Calculated properties

According to r2SCAN, Reuss's bound at 300 K, Ca<sub>3</sub>Ga<sub>5</sub> (Cmcm) has a bulk modulus (Reuss bound) at 300 K calculated with r²SCAN of 49.1 GPa. According to r2SCAN+rVV10, AsS<sub>2</sub> (P2<sub>1</sub>) has a bulk modulus K of 18 GPa. At the HSE06 level, CaCd<sub>2</sub>P<sub>2</sub> (P-3m1) shows a calculated lowest direct bandgap of 1.65 eV. Experimentally, it has a band gap of 1.58 eV (powder, photoluminescence). According to r2SCAN, NiRu<sub>3</sub>Ga<sub>4</sub> (Pmmm) has a calculated bandgap of 0.0 eV.